Computed values

Ca1 Ga4 Ni1 (Cmcm)
functional: r2SCAN
C44: 45.9 GPa
C55: 62.4 GPa
C66: 44.7 GPa

Chevrel MgMo6S8
functional: r2SCAN
interband imaginary permittivity ε″ at 3 eV: 14
interband imaginary permittivity ε″ at 5 eV: 9.9

Mg2 P1 Pd8 (P4/mmm)
functional: r2SCAN
mean Bader basin volume V_Bader of Mg: 5.4 Å³
mean Bader basin volume V_Bader of Pd: 17.9 Å³
mean Bader basin volume V_Bader of P: 12.1 Å³

Na2YWO4(PO4) (Ibca)
functional: HSE06
theoretical lowest direct bandgap: 6.48 eV
theoretical E_gap with SO coupling: 6.45 eV
theoretical lowest direct bandgap including spin-orbit interaction: 6.47 eV

Ba4 Br2 I1 Sb1 (P2/m)
functional: r²SCAN+rVV10
DOS at the Fermi level (SOC included): 0.45 per eV per atom

Cs1 K2 O4 Os1 (I-4m2)
functional: r2SCAN
convex hull distance ΔE_hull: 35 meV per atom
cohesive energy per atom: 4.23 eV/atom
density: 4.85 g/cm³
E_form (SOC): -1.496 eV/atom

Cl2 F4 Ir1 K1 (P4_2/mcm)
functional: r2SCAN
conduction-band density-of-states effective mass: 13 m_0
effective density of states in the conduction band at 300 K: 1.1e+21 cm⁻³
ΔE to next CB (same spin): 0.00 eV
hole effective mass m_h*: 11 m_0
DOS effective mass m*_DOS (holes): 12 m_0
effective valence band density of states (300 K): 1.1e+21 cm⁻³

Rb4AgPu3O12 (I4/m)
functional: r²SCAN+U
formation energy per atom: -2.29 eV/atom

La1 Rh1 Si2 (R-3m)
functional: r2SCAN
mean Bader basin volume V_Bader of La: 22.4 Å³
mean Bader basin volume V_Bader of Rh: 21.3 Å³
mean Bader basin volume V_Bader of Si: 17.0 Å³

Cs2Mo7O22 (C2/c)
functional: r2SCAN
average electron effective mass: 6.70 m_0

Al1 K1 O8 Se2 (P-3)
functional: r2SCAN
non-SOC r2SCAN band gap: 4.53 eV

Sr2Mg4Zn3Ga (P-4m2)
functional: r2SCAN
worst-axis resistivity scaling figure of merit ρ_0 × λ: 27.1 ×10⁻¹⁶ Ω m²

Bi1 Fe6 Sc12 (Im-3)
functional: r2SCAN
DOS at E_F: 0.94 per eV per atom

Ca1 N1 Pd1 (P4_2/mmc)
functional: r2SCAN
C11: 285 GPa
C12: 85.1 GPa
C13: 46.2 GPa
C33: 117 GPa
C44: 32.8 GPa
C66: 27.5 GPa

Cs1 In1 Te3 Yb1 (Cmcm)
functional: r²SCAN+rVV10
volume magnetization μ_0M: 0.007 T
spin polarization at E_F: -84 %

MgCd(NO2)4·2H2O (C2/c)
functional: r2SCAN
number of electrons in occupied 2p states per O atom: 4.6
barycentre of the filled part of the O 2p band referenced to the valence band edge E_v: -4.26 eV

Bi1 Ga2 Mg1 O6 (C2/c)
functional: r2SCAN
theoretical electronic band gap: 0.17 eV

Co2 P1 Pd1 (Cmcm)
functional: r2SCAN
DOS at E_F: 0.46 per eV per atom

Rh1 Sc2 Sn6 (Cmmm)
functional: r2SCAN
worst-axis resistivity scaling figure of merit ρ_0 × λ: 24.8 ×10⁻¹⁶ Ω m²

TaW (Pm-3m)
functional: r2SCAN
mean atoms-in-molecules (AIM) charge on Ta: 0.70 e
mean atoms-in-molecules (AIM) charge on W: -0.70 e

Al1 Ba2 La1 Se5 (Cmc2_1)
functional: HSE06
theoretical lowest direct bandgap: 2.44 eV
theoretical E_gap with SO coupling: 2.36 eV

Ba2 In4 Sn1 Zn3 (P-4m2)
functional: r2SCAN
DOS at the Fermi level (SOC included): 0.37 per eV per atom

Ni2 O24 P6 V3 W1 (P1)
functional: r²SCAN+U shifted to the HSE06 gap
theoretical absorption edge offset above E_g: 0.02 eV
E_onset (direct absorption, α = 10/μm): 4.48 eV
589 nm absorption coefficient due to k-conserving transitions: 0.00 per μm
ideal solar conversion efficiency of a 0.5 micron thick PV cell without phonon-assisted absorption: 13.0 %

Au1 Ca4 Pd1 (P4/mmm)
functional: r2SCAN
remark: metallic, and in good metals electrons carry most of the heat
Pugh's ductility index (B/G): 2.89
longitudinal wave velocity: 3.55 km/s
shear-wave speed c_s: 1.73 km/s
Debye velocity: 1.94 km/s
θ_D: 186 K
theoretical minimum κ_L: 0.40 W m⁻¹ K⁻¹

ordered Ba0.5Ca0.5Pt (P-6m2)
functional: r2SCAN
spectral reflectance R(λ) at 450 nm: 36 %
spectral reflectance R(λ) at 550 nm: 28 %
spectral reflectance R(λ) at 633 nm: 34 %
spectral reflectance R(λ) at 650 nm: 36 %

As4 Hf2 Ni1 Pd3 Zr1 (Pm)
functional: r2SCAN
plasma energy: 0.92 eV
r.m.s. Fermi speed: 2.13 ×10⁵ m/s
ρλ: 137 ×10⁻¹⁶ Ω m²
smallest principal plasma frequency: 0.58 eV
maximum plasma frequency: 1.19 eV
ρλ product along the best axis: 78.3 ×10⁻¹⁶ Ω m²

orthorhombic yttrium molybdate (Pbcn)
functional: r2SCAN
atomic volume: 20.9 Å^3/atom
experiment: Y2Mo3O12 (P-421m): volume = 16.54 Å³/atom (293 K, diffraction)

Bi1 Hg1 N1 (C2/m)
functional: r²SCAN+rVV10
NN N–N separation: 1.10 angstrom
Bi–Hg nearest-neighbor distance: 2.90 angstrom

CaMg9Ag3 (C2/m)
functional: r2SCAN
remark: metallic, and in good metals electrons carry most of the heat
Pugh's ductility index (B/G): 2.15
longitudinal wave velocity: 4.76 km/s
shear-wave speed c_s: 2.55 km/s
Debye velocity: 2.85 km/s
θ_D: 304 K
theoretical minimum κ_L: 0.71 W m⁻¹ K⁻¹

La2 Mg1 Mo1 O6 (P2_1/c)
functional: r²SCAN+U
formation energy per atom: -3.19 eV/atom

CeRuB2 (Pnma)
functional: r2SCAN
atomic volume: 12.8 Å^3/atom

Bi1 In6 Zn1 (C2/m)
functional: r2SCAN
DOS at E_F: 0.44 per eV per atom